Calculations on rhombohedral GaVSi₂ [No. 160] with rev-vdW-DF2 yield a volume of 14.8 Å³/atom.
With PET-OMat-S (machine-learned potential), we obtain for FeSi-type AlPt a volume of 14.8 Å³/atom.
With PBE+D3(BJ), we obtain for WPtS4 [P-6m2] (-2% biaxial strain in the (0001) plane) a volume of 17.6 Å³/atom.
Calculations on monoclinic ordered SnS₀.₇₅Se₀.₅Te₀.₇₅ [No. 6] (uniaxial strain ε = -1.2% along [010]) with PBE+D3(BJ) yield a volume of 26.4 Å³/atom.
With DFT-PBE, we obtain for hexagonal ordered Si₀.₅Ge₀.₅ [No. 187] a volume of 22.1 Å³/atom.
Calculations on Sr2TaSnO6 [P4/mmm] (at 5 GPa) with PET-OMat-S (machine-learned potential) yield a volume of 13.5 Å³/atom.
With DFT-r2SCAN, we obtain for rhombohedral ordered Cd₀.₂Zn₀.₈Se₀.₂Te₀.₈ [No. 166] a volume of 23.4 Å³/atom.
In the lab, InGaO3 (P63/mmc) shows a volume of 11.42 Å³/atom (diffraction). With r2SCAN+rVV10, we obtain for orthorhombic InGaO₃ [No. 62] a volume of 10.5 Å³/atom.
Experimentally, unstrained RhSb3 (Im-3) has a volume of 24.59 Å³/atom (diffraction). With MACE-MPA-0 (machine-learned potential), we obtain for skutterudite RhSb₃ (biaxial ε_∥ = +1.2%, (001) plane) a volume of 26.1 Å³/atom.
With DFT-PBEsol, we obtain for rhombohedral ZnBi₂TiO₆ [No. 146] a volume of 12.6 Å³/atom.
With DFT-PBEsol, we obtain for CrCuSeTe [P3m1] a volume of 18.7 Å³/atom.
With MACE-MPA-0 (machine-learned potential), we obtain for PtNiSi [F-43m] a volume of 14.8 Å³/atom.
With LAK, we obtain for tetragonal Pb₂SnTiO₆ [No. 99] (at p = 6 GPa) a volume of 13.0 Å³/atom.
With DFT-PBEsol, we obtain for rhombohedral IrNi₃Si₄ [No. 146] a volume of 11.7 Å³/atom.
As measured, YAlO3 (P63/mmc) has a volume of 12.34 Å³/atom (diffraction). Calculations on cubic perovskite YAlO₃ with DFT-PBEsol yield a volume of 10.0 Å³/atom.
Measurements on unstrained RbH (Fm-3m) find a volume of 27.35 Å³/atom (298 K, diffraction). Calculations on NaCl-type RbH (biaxial ε_∥ = +1.5%, (001) plane) with vdW-DF-cx yield a volume of 27.7 Å³/atom.